DFT results

[AM05] Si5GeN8 (#9), carbon replacing nitrogen (site 8 of 8), 1 of 16 replaced: calculated width of the largest electronic gap close to E_F = 3.044 eV, calculated energy gap between occupied and unoccupied states = 0.371 eV
[r2SCAN0] Lu2TaNbO8 (P2): calculated width of the largest electronic gap close to E_F = 6.284 eV, calculated energy gap between occupied and unoccupied states = 6.284 eV
[LDA] In3GaP4 (#25), at a (001) biaxial strain of +1.5%: calculated width of the largest electronic gap close to E_F = 0.546 eV, calculated energy gap between occupied and unoccupied states = 0.546 eV; vs measured: In0.75Ga0.25P (P63mc): band gap 1.6 eV (nanostructure, 10 K, photoluminescence assigned to band-to-band emission)
[PBEsol] Mg3Zn2O5 (C2/m): calculated width of the largest electronic gap close to E_F = 2.318 eV, calculated energy gap between occupied and unoccupied states = 2.318 eV
[HSE06] Pb4SSeTe2 (#2): calculated width of the largest electronic gap close to E_F = 1.192 eV, calculated energy gap between occupied and unoccupied states = 1.192 eV
[HSE06] Sn3GeO8 (#12), vanadium replacing tin (site 1 of 2), 1 of 12 replaced: calculated width of the largest electronic gap close to E_F = 3.104 eV, calculated energy gap between occupied and unoccupied states = 3.104 eV, total magnetization of the cell = 1 μB, maximum atom-resolved spin moment = 0.823 μB
[HSE03] moly disulfide, antimony replacing sulfur in a sheet, x_Sb = 12.5%: calculated width of the largest electronic gap close to E_F = 1.374 eV, calculated energy gap between occupied and unoccupied states = 0.000 eV, total magnetization of the cell = 0.999 μB, maximum atom-resolved spin moment = 0.150 μB
[PBEsol] Zr3Si3N8 (#146), carbon replacing nitrogen (next to 3 Si), 1 of 16 replaced: calculated width of the largest electronic gap close to E_F = 1.318 eV, calculated energy gap between occupied and unoccupied states = 0.709 eV
[r2SCAN] CdZnTe2 (#115), neutral zinc vacancy, supercell size: 32 atoms: calculated width of the largest electronic gap close to E_F = 1.452 eV, calculated energy gap between occupied and unoccupied states = 0.000 eV
[GLLB-SC] WSe2, sheet: calculated width of the largest electronic gap close to E_F = 2.287 eV, calculated energy gap between occupied and unoccupied states = 2.287 eV
[optB88-vdW] MgZn2O3 (Cm), Cu substituting for Zn (site 2 of 4), 1 in 12: calculated width of the largest electronic gap close to E_F = 0.998 eV, calculated energy gap between occupied and unoccupied states = 0.000 eV; vs measured: MgZn2O3 (alloy, P63mc): band gap 3.99 eV (film, optical transmission)
[optB88-vdW] TaNbO5 (#6), zirconium replacing niobium, 1 of 4 replaced: calculated width of the largest electronic gap close to E_F = 2.011 eV, calculated energy gap between occupied and unoccupied states = 0.000 eV
[HSEsol] SnBiSbTe4, free-standing 2D crystal: calculated width of the largest electronic gap close to E_F = 0.997 eV, calculated energy gap between occupied and unoccupied states = 0.997 eV
[RPBE] AgHF2 (R-3m): calculated width of the largest electronic gap close to E_F = 1.889 eV, calculated energy gap between occupied and unoccupied states = 1.889 eV
[RPBE] MgCdZn4O6 (#8): calculated width of the largest electronic gap close to E_F = 0.799 eV, calculated energy gap between occupied and unoccupied states = 0.799 eV
[GFN1-xTB (tight binding)] Si5C2Ge3 (#5), phosphorus replacing germanium (site 1 of 2), 1 of 9 replaced (remark: doubtful): calculated width of the largest electronic gap close to E_F = 0.571 eV
[PBE] ScBiO2Te (#42), neutral scandium vacancy, -2% biaxial strain in the (110) plane of the ordered structure, 25-atom supercell: calculated width of the largest electronic gap close to E_F = 1.260 eV, calculated energy gap between occupied and unoccupied states = 0.000 eV
[rev-vdW-DF2] WMoSTe3 (#156): calculated width of the largest electronic gap close to E_F = 0.438 eV, calculated energy gap between occupied and unoccupied states = 0.438 eV
[r2SCAN] InAl5N6 (Cm): calculated width of the largest electronic gap close to E_F = 3.187 eV, calculated energy gap between occupied and unoccupied states = 3.187 eV
[HSE06@PBE] GeBiSbTe4 (R3m): calculated width of the largest electronic gap close to E_F = 0.773 eV, calculated energy gap between occupied and unoccupied states = 0.773 eV; vs measured: GeBiSbTe4 (trigonal, R-3m): band gap 0.2 eV
[r2SCAN] gamma-phosphorus(V) nitride, silicon replacing phosphorus (4-fold site), 1 of 12 replaced: calculated width of the largest electronic gap close to E_F = 3.220 eV, calculated energy gap between occupied and unoccupied states = 0.000 eV; vs measured: P3N5 (amorphous): optical gap 5.1 eV (film, approximate value)
[PBE] Al4P3As (#8): calculated width of the largest electronic gap close to E_F = 1.494 eV, calculated energy gap between occupied and unoccupied states = 1.494 eV
[PBE] HfZrS2Se2 (#156), at a (0001) biaxial strain of +1%: calculated width of the largest electronic gap close to E_F = 0.562 eV, calculated energy gap between occupied and unoccupied states = 0.562 eV
[HSE06@PBE] RbAuO (#139): calculated width of the largest electronic gap close to E_F = 2.851 eV, calculated energy gap between occupied and unoccupied states = 2.851 eV